[r2SCAN] AgCuAlGaSe4 (space group Pm): atomic volume = 23 A^3/atom
[PBEsol] Cr2TaW (110) (space group Fm-3m, #225), 4.3 Å thick film: work function φ = 4.6 eV
[r2SCAN] Ga2IrLaRu (space group I-4m2, #119): electronic DOS in a window of about ±0.2 eV centered on the Fermi energy = 0.386 states/eV per atom
[HSE06] IrSn4 (space group C2/m): electronic DOS in a window of about ±0.4 eV centered on the Fermi energy = 0.275 states/eV per atom
[r2SCAN] RuTi3Zn2 (space group P4/mmm, #123): unit-cell edge length a = 3.100 Å, cell parameter along the c axis = 9.322 Å, density = 6.958 g/cm^3, nearest-neighbor distance averaged over all atoms = 2.679 Å, shortest interatomic distance d_min = 2.655 Å
[r2SCAN+D3(BJ)] Hf2InPt2Sb (110) (space group I-42d, #122), 4.5 Å thick film: ionisation energy = 4.1 eV
[PBEsol] Co2N (11-20) (space group P-31m, #162), 6.9 Å thick film (remark: doubtful): electronic DOS in a window of about ±0.2 eV centered on the Fermi energy = 1.202 states/eV per atom, spin polarization near the Fermi level = -25.88 %, highest spin magnetic moment among all atomic sites = 0.943 μ_B
[r2SCAN+SOC] Zr2Cu2Zn (space group P4/mbm), Hg substituting for Zn, 1 in 6: electronic DOS in a window of about ±0.4 eV centered on the Fermi energy = 0.815 states/eV per atom
[PBEsol] Ni2SiZr (space group P6_3/mmc, #194) (remark: without LO-TO splitting): ω_max(Γ) = 363 cm^-1
[SevenNet-0 (machine-learned potential)] C4NTi5 (space group R-3m, #166), O substituting for N (O_{N}), 1/4 substitution: substitution energy = -1.9 eV
[PBEsol] BaO3Ti (space group C222_1, #20), S substituting for O (S_{O}) (site 3 of 5), 1/18 substitution: substitution energy = 3.4 eV
[MACE-MPA-0 (machine-learned potential)] Ge3Pd4Pt4Si (space group I4mm, #107): atomic volume = 16 A^3/atom
[r2SCAN] Al3Ca2Pd (space group P6_3/mmc, #194): unit-cell edge length a = 5.585 Å, cell parameter along the c axis = 8.922 Å, density = 3.686 g/cm^3, nearest-neighbor distance averaged over all atoms = 2.892 Å, shortest interatomic distance d_min = 2.736 Å
[HSE06] AlCoRhZn (space group F-43m, #216), neutral Zn vacancy defect (v_{Zn}), 32-atom host supercell, chemical potentials taken from the elemental phases (remark: doubtful: it includes the strain energy of another functional's geometry): formation energy E_f = 2.9 eV
[r2SCAN+rVV10] scheelite-type O4VY (101) (space group I4_1/a, #88), 9.1 Å thick film: computed bandgap energy = 3.4 eV [experiment: bulk O4VY (I41/amd): band gap = 3.8 eV]
[r2SCAN+D3(BJ)] As2SSe2 (space group R-3m, #166): unit-cell edge length a = 3.710 Å, cell parameter along the c axis = 27.66 Å
[HSE06] sphalerite-type CdSe: CBM effective mass = 0.11 m_0 [experiment: CdSe (F-43m): electron mass = 0.119 m_e (film, doped, 10.5 nm, 4.2 K, cyclotron resonance)]
[r2SCAN] CsCl-type MnPd, Ni substituting for Pd (Ni_{Pd}), 1/16 substitution: electronic DOS in a window of about ±0.4 eV centered on the Fermi energy = 0.480 states/eV per atom, total spin moment m_s of the cell = 0.000 μ_B, highest spin magnetic moment among all atomic sites = 4.271 μ_B
[revTPSS] pyrite-type GeN2 (001), 11.7 Å thick film: ionisation energy = 4.9 eV
[PBEsol] SrIn2Ge2O8 (space group P-3): computed bandgap energy = 2.1 eV
[r2SCAN] Cl6Cs2Zr (space group Fm-3m, #225), neutral Cs vacancy defect (v_{Cs}), 36-atom host supercell, chemical potentials taken from the elemental phases: formation energy E_f = 6.3 eV
[PET-OMAD-S (machine-learned potential)] HfNTi3 (space group Pmn2_1, #31), neutral Ti vacancy defect (v_{Ti}) (13-fold site), 30-atom host supercell, chemical potentials taken from the elemental phases: formation energy E_f = 2.5 eV
[r2SCAN] In4PAs3 (space group R-3m), (11-20) surface, 9.9 Å film: computed bandgap energy = 0.0 eV
[HSE06] Sb3Sc2Y3 (space group P6_3/mcm, #193): second-order elastic constant C33 = 147.6 GPa, second-order elastic constant C44 = 42.13 GPa, Poisson's ratio (Hill) = 0.252
[r2SCAN] BiIn2SbTe4 (space group P2/m, #10), neutral Sb vacancy defect (v_{Sb}), 32-atom host supercell, chemical potentials taken from the elemental phases (remark: doubtful): formation energy E_f = -0.3 eV
[r2SCAN] LaOS (110) (space group Cmce, #64), 8.0 Å thick film: nearest-neighbor distance averaged over all atoms = 2.196 Å, slab thickness between the outermost nuclei = 7.224 Å, shortest interatomic distance d_min = 2.087 Å
[mBEEF] Ag2LaMg (space group P6_3/mmc, #194), Cd substituting for Ag (Cd_{Ag}), 1/16 substitution: electronic DOS in a window of about ±0.4 eV centered on the Fermi energy = 0.698 states/eV per atom
[HSE06] Ag2BaSSiTe3 (space group P1, #1), neutral Ag vacancy defect (v_{Ag}) (site 2 of 2), 32-atom simulation cell: computed largest gap near E_F = 1.171 eV, computed energy separation between the highest filled and lowest empty states = 0.000 eV
[LDA] PuRh3 (space group Pm-3m), (111) surface, 9.1 Å film: surface energy σ = 2.3 J m-2
[r2SCAN] Au2CaMg2 (space group I4/mmm, #139), Sr substituting for Ca (Sr_{Ca}), 1/5 substitution: unit-cell edge length a = 4.268 Å, cell parameter along the c axis = 12.36 Å, ⟨d⟩ from the doped site to its 8 NNs = 3.351 Å, volume change per atom = 1.272 %
[MACE-MPA-0 (machine-learned potential)] LuO8ScTa2 (space group C2, #5), neutral O vacancy defect (v_{O}) (site 1 of 4), 24-atom host supercell, chemical potentials taken from the elemental phases: formation energy E_f = 5.9 eV
[HSE06] Al3Cu7Pd2 (space group Imm2, #44): computed bandgap energy = 0.0 eV